[GGA-PBEsol] Ga₂Nb₂Hf (No. 127): average volume per atom = 17.0 Å³/atom
[r²SCAN] PbGe₅Se₆ (No. 189): average volume per atom = 23.9 Å³/atom
[r²SCAN] Hf2TiN2O3 (Amm2): average volume per atom = 13.1 Å³/atom
[r²SCAN] Sc3ZrO (Cm): average volume per atom = 19.2 Å³/atom
[HSE12s] ordered Ta₀.₂₅Nb₀.₇₅Au₂ (No. 71): average volume per atom = 17.1 Å³/atom
[GGA-PBEsol] AuAg₃K₄C₈ (No. 69): average volume per atom = 24.4 Å³/atom
[GGA-PBEsol] Ga₂AuIrLa (No. 129): average volume per atom = 19.6 Å³/atom
[HSE] GaAl₃Zn₂Se₈ (No. 166): average volume per atom = 21.4 Å³/atom
[r²SCAN] RuHf₂ (No. 123): average volume per atom = 18.6 Å³/atom
[SevenNet-l3i5 (machine-learned potential)] NiPt₂Ir₃ (No. 2): average volume per atom = 14.4 Å³/atom
[PET-MAD-S 1.6+D3(BJ) (machine-learned potential)] PoHgSe₂ (No. 12): average volume per atom = 28.8 Å³/atom
[SevenNet-0 (machine-learned potential)] In₂Ba₃As₃P (No. 8): average volume per atom = 31.8 Å³/atom
[r²SCAN] VYO₃ (No. 62): average volume per atom = 11.2 Å³/atom; vs measured: volume 11.14 Å³/atom (diffraction)
[SevenNet-l3i5 (machine-learned potential)] CoCuLuP₂ (No. 22): average volume per atom = 14.0 Å³/atom
[GGA-PBEsol] ordered Zr₀.₅Ti₀.₅C (No. 166): average volume per atom = 11.3 Å³/atom
[HSE] Cu₃O₂F₂ (No. 14): average volume per atom = 11.7 Å³/atom